Computed values

Gd2Au2Pb in No. 127
functional: PBE+U
computed E_g sampled on the k-grid (possibly larger than the full-zone gap, set to 0 when less than 0.1 eV): 0.00 eV

NiAgPt2 in No. 123, constrained to the NiAgCu2 lattice
functional: rSCAN
computed energy band gap: 0.0 eV

InVO4 in I41/amd, on the lattice of LuVO4
functional: PET-OMAD-S (machine-learned potential)
remark: without LO-TO splitting
highest-frequency Γ mode without LO–TO splitting: 846 cm-1
lab value: unstrained InVO4 (Cmcm): highest zone-centre phonon 918 cm⁻¹ (Raman)

ordered Mg0.25Zn0.75O in No. 8
functional: GGA-PBE
electron effective mass m*: 0.20 m_0

WRuSi in No. 189
functional: PET-OMat-S (machine-learned potential)
mean atomic volume: 14 Å3/atom

AlInO3 in R3c
functional: DFT-LDA
lowest zone-center optical phonon frequency (negative if imaginary): 148.8 cm-1

MnZnSe2 in C2/m, +1% biaxial strain in the (001) plane
functional: PET-OMat-S (machine-learned potential)
mean atomic volume: 20 Å3/atom

ordered W0.5Mo0.5S2, two-dimensional crystal
functional: GGA-PBEsol
ionisation energy: 5.9 eV

MgZn5O6 in No. 156
functional: rigid-ion Morse (force field)
stiffness matrix element C44: 42.14 GPa
isotropic Poisson ratio (VRH): 0.381
isotropic aggregate V_P: 6.070 km s⁻¹
transverse wave speed c_T in a polycrystalline solid: 2.666 km s⁻¹
θ_D from the mean sound velocity: 394.7 K

ZrTiO4 in P63mc
functional: GGA-PBEsol
mean atomic volume: 27 Å3/atom

LaAgO3 in Pm-3m
functional: DFT-LDA
computed energy band gap: 0.0 eV

ordered W0.5Mo0.5SSe in No. 6, ε_biax = -1.5% in the (001) plane
functional: r²SCAN
hole eff. mass (directional harmonic avg.): 0.857 m_0

MgCd2STe2 in No. 44, ε_biax = +1% in the (100) plane
functional: GGA-PBE
mean atomic volume: 32 Å3/atom

Ge5Si in No. 44, ε_biax = -0.75% in the (001) plane
functional: GGA-PBEsol
mean atomic volume: 22 Å3/atom

InAl3As4 in R3m, +0.8% biaxial strain in the (0001) plane
functional: GGA-PBE
mean atomic volume: 25 Å3/atom

ordered CdS0.5Se0.5 in No. 156
functional: r²SCAN
mean atomic volume: 27 Å3/atom

3C-SiC, ε_biax = -1% in the (001) plane
functional: GGA-PBE
lowest zone-center optical phonon frequency (negative if imaginary): 785.4 cm-1

ordered In0.75Ga0.25As0.5Sb0.5 in No. 115, ε_biax = +0.75% in the (001) plane
functional: GGA-PBE
a-axis length: 4.498 Å
lattice parameter c: 12.52 Å
D_calc: 5.297 g/cc
mean distance to the closest neighbouring atom: 2.707 Å
shortest center-to-vertex distance in the As coordination polyhedron: 2.705 Å
d_max from As to its first coordination shell: 2.706 Å

SnWS2Se2 in No. 156
functional: PBE+D3(BJ)
ΔE_f: -0.4 eV per atom

Sr2In3As3 in No. 99
functional: PET-OMat-S (machine-learned potential)
mean atomic volume: 27 Å3/atom

Hf3SnS8 in No. 164, ε_biax = +1% in the (0001) plane
functional: SevenNet-l3i5+D3(BJ) (machine-learned potential)
strain energy E_s: 2.158 meV/atom
mean biaxial stress (tension positive): 1.562 GPa

Al6NP5 in C222
functional: SevenNet-0 (machine-learned potential)
θ_D from the mean sound velocity: 482.3 K

MoSiC2 in No. 156
functional: PET-MAD-S 1.6 (machine-learned potential)
ΔE_f: 0.2 eV per atom

Sr2SeSO6 in No. 6
functional: MACE-MPA-0 (machine-learned potential)
ΔE_f: -2.2 eV per atom